First-principles data

| compound | space group | case | theory | remark | mean atomic volume [Å³ per atom] | experimental value |
|---|---|---|---|---|---|---|
| Ti₂MoRh intermetallic | Fm3̄m, no. 225 | - | vdW-DF3-opt1 | - | 14.7 | - |
| indium oxide In₂O | Fd3̄m, no. 227 | - | DFT-HSE06 | - | 60.0 | - |
| Fe₇Al intermetallic | Fm3̄m, no. 225 | - | optB86b-vdW | - | 11.5 | - |
| Mn₃Sn intermetallic | Pm3̄m, no. 221 | - | TM | not the ground state | 13.8 | Mn3Sn (P63/mmc): volume 15.77 Å³/atom (diffraction) |
| gold aluminum tin selenide AuAlSnSe₄ | C2, no. 5 | atomic ordering with I4̄ symmetry | DFT-PBEsol | - | 25.7 | - |
| W4MoN5 | P-6m2 | - | PET-OMat-S (machine-learned potential) | - | 10.3 | - |
| tin antimonide Sn₃Sb | I4̄2d, no. 122 | - | AM05 | - | 27.8 | - |
| lanthanum yttrium scandium oxide La₂YScO₆ | P2₁/c, no. 14 | under biaxial strain of +0.8% in the (001) plane | DFT-r2SCAN | - | 14.4 | - |